{"formula": "AuNi", "sg": "Pm3̄m", "xc": "PBEsol", "ΔHf [eV per atom]": 0.09}
{"formula": "half-Heusler IrSbZr", "xc": "LDA", "remark": "without LO-TO splitting", "maximum zone-center phonon frequency (no LO-TO splitting) [cm⁻¹]": 209}
{"formula": "ZrGeO₄ (zirconium orthogermanate)", "sg": "Cmmm", "case": "-2.25% (010) biaxial strain, out-of-plane dimension fixed", "xc": "r2SCAN", "elastic strain energy [meV/atom]": 27.05, "mean in-plane stress (negative in compression) [GPa]": -17.69}
{"formula": "Al₂LaPd₅", "sg": "I4/mmm", "xc": "r2SCAN", "DOS near EF (about ±0.2 eV) [states/eV per atom]": 0.290}
{"formula": "MgTe (magnesium telluride)", "sg": "R3̄m", "case": "+1% (0001) biaxial strain, out-of-plane dimension fixed", "experimental value": "unstrained MgTe (F-43m): band gap = 3.5 eV (quoted in the Experimental column of Table 1)", "xc": "v2-sregTM", "theoretical minimum direct band gap [eV]": 2.476}
{"formula": "Al₃V₂Zn₃", "sg": "C222", "xc": "AM05", "DOS near EF (about ±0.4 eV) [states/eV per atom]": 0.795, "near-EF spin polarization [%]": -1.47, "maximum site-projected spin moment [μB]": 0.325}
{"formula": "Cd₃Pt", "sg": "C2/m", "xc": "MACE-MPA-0 (machine-learned potential)", "lowest zone-centre optic mode frequency (negative when imaginary) [cm⁻¹]": 40.17}
{"formula": "Ag₂GeS₂Te", "sg": "Cmc2₁", "case": "shear strain of +3% between the [010] and [001] directions", "xc": "HSE06", "theoretical band gap Eg [eV]": 1.41}
{"formula": "GaInO₆Sc₂", "sg": "P3̄m1", "case": "uniaxial strain ∥ [0001]: -3%", "xc": "SG4", "lowest zone-centre optic mode frequency (negative when imaginary) [cm⁻¹]": 70.89}
{"formula": "Br₃CdI₃InTl", "sg": "P1", "xc": "PBEsol", "bulk modulus K [GPa]": 16}
{"formula": "GaLa₃Mg₂", "sg": "P3̄m1", "case": "keeping the La₃In₂Ga lattice", "xc": "r2SCAN", "theoretical band gap Eg [eV]": 0.00}
{"formula": "Ag₆AlEu₂Ga₃", "sg": "P6̄m2", "xc": "r2SCAN", "bulk modulus K [GPa]": 73}
{"formula": "gamma-caesium lead iodide", "sg": "Pnma", "case": "ε_biax = -1% in the (001) plane", "xc": "MACE-MPA-0 (machine-learned potential)", "elastic strain energy [meV/atom]": 0.524, "mean in-plane stress (negative in compression) [GPa]": -0.175}
{"formula": "YScAlN3", "sg": "P3m1", "case": "+1.6% uniaxial strain along [1-100]", "xc": "PET-OMAD-S (machine-learned potential)", "mean phonon thermal conductivity κph at a temperature of 300 K [W/(m K)]": 6.678, "in-plane (⊥ c) lattice thermal conductivity at room temperature [W/(m K)]": 7.027, "κL,c(300 K) [W/(m K)]": 5.979, "direction-averaged lattice contribution to the thermal conductivity at room temperature with every element isotopically pure [W/(m K)]": 6.679}
{"formula": "AlPdZr", "sg": "P6₃/mmc", "xc": "PBEsol+DMFT", "maximum PM-phase persistent d-shell moment [μB]": 0.000, "largest instantaneous d-shell moment m_inst [μB]": 0.834, "quasiparticle mass enhancement 1/Z": 1.009}
{"formula": "fluorite calcium difluoride", "experimental value": "volume = 13.50 Å³/atom (100 K, diffraction)", "xc": "PBEsol+D3(BJ)", "atomic volume [Å3/atom]": 13.1}